Computed values

r²SCAN run on β-TiBa₂O₄, silicon incorporated on the titanium sublattice (Si_Ti), 1 out of 4 finished: a-axis length = 6.063 Å, lattice constant b = 7.641 Å, c = 11.86 Å, mean distance between the dopant and its 4 nearest neighbours = 1.648 Å, per-atom volume change ΔV/V_0 = -2.386 %
r²SCAN run on La3Sb (Pm-3m) finished: a-axis length = 5.002 Å
r²SCAN run on Zn₅HgS₄Se₂ (P3m1) finished: a-axis length = 3.927 Å, c = 19.41 Å
r²SCAN run on ordered In₀.₂Ga₀.₈P₀.₄As₀.₆ (I-4m2), lead incorporated on the gallium sublattice (Pb_Ga) (next to 4 As), 1 out of 20 finished: a-axis length = 4.032 Å, c = 28.64 Å, per-atom volume change ΔV/V_0 = 2.096 %
r²SCAN run on In₂AgSbTe₂ (Cm), germanium incorporated on the indium sublattice (Ge_In), 1 out of 12 finished: a-axis length = 7.957 Å, lattice constant b = 13.74 Å, c = 7.623 Å, mean distance between the dopant and its 4 nearest neighbours = 2.806 Å, per-atom volume change ΔV/V_0 = -0.605 %
r²SCAN run on CsBC4N4 (C2/c) finished: a-axis length = 10.39 Å, lattice constant b = 15.19 Å, c = 7.346 Å
r²SCAN run on Pt₅Rh (P4/mmm), copper incorporated on the platinum sublattice (Cu_Pt) (site 3 of 3), 1 out of 45 finished: a-axis length = 2.757 Å, c = 11.81 Å, mean distance between the dopant and its 12 nearest neighbours = 2.720 Å, per-atom volume change ΔV/V_0 = -0.406 %
r²SCAN+rVV10 run on WSeTe (Pmmn) finished: a-axis length = 3.420 Å, lattice constant b = 13.86 Å, c = 5.916 Å
r²SCAN run on InCuTe₂ (R3m) finished: a-axis length = 4.393 Å, c = 21.74 Å
HSE06 run on orthorhombic MgGeN₂ (Pna2₁), vanadium incorporated on the magnesium sublattice, 1 out of 8 finished: a-axis length = 5.480 Å, lattice constant b = 6.665 Å, c = 5.141 Å, mean distance between the dopant and its 4 nearest neighbours = 2.128 Å, per-atom volume change ΔV/V_0 = 0.355 %
r²SCAN run on PtCoO2 (R-3m), Ca substituting for Pt, 25% Ca finished: a-axis length = 2.860 Å, c = 18.09 Å, mean distance between the dopant and its 2 nearest neighbours = 2.150 Å, per-atom volume change ΔV/V_0 = 4.402 %
PBEsol run on InAu₂Dy (Fm-3m) finished: a-axis length = 6.897 Å, ρ = 13.59 g/cm^3, average nearest-neighbor distance = 2.987 Å, smallest interatomic separation = 2.987 Å; vs experiment: a = 6.885 Å
PBEsol run on Sn₃AsTe₂ (P-1) finished: a-axis length = 6.037 Å, lattice constant b = 7.542 Å, c = 8.527 Å
r²SCAN run on ordered GaP₀.₇₅As₀.₂₅ (I-42m), silicon incorporated on the arsenic sublattice (Si_As), 1 out of 4 finished: a-axis length = 5.485 Å, c = 11.06 Å, mean distance between the dopant and its 4 nearest neighbours = 2.389 Å, per-atom volume change ΔV/V_0 = -0.189 %
r²SCAN run on CuScGe (P31m), aluminum incorporated on the germanium sublattice (Al_Ge) (next to 3 Cu and 6 Sc), 1 out of 9 finished: a-axis length = 6.508 Å, c = 3.975 Å, mean distance between the dopant and its 9 nearest neighbours = 2.696 Å, per-atom volume change ΔV/V_0 = 0.618 %
r²SCAN+rVV10 run on SnGeSe2 (P21/m) finished: a-axis length = 9.083 Å, lattice constant b = 3.967 Å, c = 11.34 Å, ρ = 5.677 g/cm^3, average nearest-neighbor distance = 2.625 Å, conventional unit-cell parameter β = 90.58 degrees